DFT results

At the DFT (r2SCAN) level, Al₅Rh₄Ru [P4/mmm] shows a lowest zone-center optical phonon frequency (negative if imaginary) of 81.32 cm⁻¹.
At the AM05 level, double perovskite TaScBa₂O₆ shows an E_form of -3.3 eV atom⁻¹.
According to DFT (r2SCAN), GaInZnTeS₃ [P1] has a directionally averaged hole effective mass (harmonic mean) of 0.378 m0, a maximum phonon frequency at Γ (simulation cell) of 330.0 cm⁻¹ and an alloy formation enthalpy from the I-4 parent compounds ZnInGaTe₄ and ZnInGaS₄ of 25.03 meV atom⁻¹.
According to DFT (PBEsol), Cu₂Ti₂C [R-3m] has a mean atomic volume of 13 Å3/atom.
At the vdW-DF-C09 level, La3Sn [Pm-3m] shows a calculated VBM–CBM gap of 0.0 eV.
At the DFT (PBEsol) level, InCr₂Sc₆S₃ [C2/m] (remark: not the ground state) shows a compression modulus of 72 GPa.
According to PET-MAD-S 1.6 (machine-learned potential), Au₂ScLuO₆ [P2/m] (+3% (100) biaxial strain) has an energy difference ΔE with respect to the unstrained lattice of 24.64 meV atom⁻¹ and an average in-plane stress (tensile positive) of 9.394 GPa.
At the MACE-MPA-0 (machine-learned potential) level, Zn3CoN [P4/mmm] (remark: doubtful: the cell and its end members may not have kept one structure) shows an alloy formation enthalpy from the Pm-3m parent compounds Co₄N and Zn₄N of -13.74 meV atom⁻¹.
At the hybrid DFT (HSE06) level, Ba2Rh4Ge2AsP [Amm2] shows a transverse elastic wave velocity in the polycrystal of 2.532 km s⁻¹ and a Debye temperature Θ_D from the average sound velocity of 303.6 K.
According to MS0, Ti3O [R-3c] has an E_form of -1.5 eV atom⁻¹.
At the DFT (r2SCAN) level, Sr₂TeF₂ [I4/mmm] (remark: doubtful) shows a m_e* of 0.50 m0.
According to DFT (PBEsol), Al₃Ir [Pm-3n] has a mean atomic volume of 14 Å3/atom.
According to rVV10+SOC, CrTe2 [Cmcm] has a magnetization M of 0.0 μ_B/atom. Experimentally, CrTe2 (P-3m1) has a saturation moment per atom of 0.7 μB (magnetisation).
At the DFT (r2SCAN) level, Mg4SbAs7 [P1] shows a m_e* of 0.46 m0.
At the HISS+SOC level, AgRhMg₄ [P4/mmm] (at 1.5 GPa) shows a mean atomic volume of 18 Å3/atom.
According to DFT (r2SCAN), CoGe2 [Cmce] (+1.8% shear strain between [001] and [100]) has an average nearest-neighbour interatomic distance of 2.437 Å, a shortest bond length from Ge to its first coordination sphere of 2.429 Å and a maximum first-shell Ge–neighbour separation r_max of 2.985 Å.